## H6ZnZr (R-3m), at 20 GPa
DFT-PBEsol results
lattice constant a: 3.205 Å
lattice constant c: 15.60 Å
density: 5.840 g/cm³
mean distance to the nearest neighbour: 1.817 Å
shortest distance from Zn to its first shell of neighbours: 1.685 Å
longest distance from Zn to its first shell of neighbours: 1.685 Å

## Bi2CaPb (P4/mmm)
BLYP results
lowest optical phonon at the zone centre (negative if imaginary): 37.84 cm⁻¹

## Ni (Fm-3m)
optB88-vdW results
density of states within about 0.2 eV of the Fermi level: 1.679 states/eV per atom
mean Fermi velocity: 2.818 10⁵ m/s
spin polarisation near the Fermi level: -79.91 %
largest spin moment on one atom: 0.618 μB
lab value: ordered moment = 0.6 μB (fcc, for Ni, 0 K, neutron diffraction)

## ordered YIn0.5Ga0.5O3 (P-6m2), at 6 GPa
DFT-PBEsol results
computed smallest direct gap: 2.823 eV

## AlAsIn2N2 (Pm), (010)-plane biaxial strain: -0.8%
DFT-PBEsol results
lattice constant a: 6.305 Å
lattice constant b: 3.565 Å
lattice constant c: 8.959 Å
density: 5.940 g/cm³
mean distance to the nearest neighbour: 2.122 Å
shortest distance from N to its first shell of neighbours: 1.890 Å

## SeZn (P4/nmm)
PBE+D3(BJ) results
computed smallest direct gap: 1.555 eV
lab value: SeZn (F-43m): band gap = 2.7 eV (p-type)

## CdEuPd (Pnma)
PBE+U results
net moment: 2.38 μB per atom

## O12Pb3Sn3W (R3)
CHGNet 0.3.0 (machine-learned potential) results
elastic constant C44: 40.64 GPa
Poisson's ratio (Hill average): 0.315
longitudinal speed of sound in a polycrystal: 4.210 km/s
transverse speed of sound in a polycrystal: 2.190 km/s
elastic Debye temperature: 299.9 K

## TiFe3O6 (R3)
CHGNet 0.3.0 (machine-learned potential) results
volume: 10.7 Å³ per atom

## InO6Sc2Y (Cm)
DFT-PBEsol results
mean distance from the Y site to its 4 nearest neighbours: 2.169 Å

## CoMo6Pt (Pm-3)
MACE-MPA-0 (machine-learned potential) results
remark: without LO-TO splitting
top optical phonon: 206 cm⁻¹

## ordered PbTe0.75Se0.25, sheet
HSEsol results
remark: doubtful
ionization potential: 5.05 eV

## Cu3GaIn2O6 (P-3m1)
DFT-PBEsol results
elastic constant C33: 385.1 GPa
elastic constant C44: 20.82 GPa
Poisson's ratio (Hill average): 0.370
longitudinal speed of sound in a polycrystal: 5.538 km/s
transverse speed of sound in a polycrystal: 2.517 km/s
elastic Debye temperature: 361.3 K

## AuC2N2Na (R-3)
DFT-r2SCAN results
volume: 17.2 Å³ per atom

## Si2V (I4/mmm)
MACE-MPA-0 (machine-learned potential) results
volume: 12.7 Å³ per atom
lab value: Si2V (P6422): volume = 12.82 Å³/atom (diffraction)

## ordered Mg0.5Cd0.5In2O4 (F-43m), -1% uniaxial deformation along [110]
SevenNet-0 (machine-learned potential) results
energy relative to the unstrained cell: 0.528 meV/atom
uniaxial stress, positive in tension: -1.226 GPa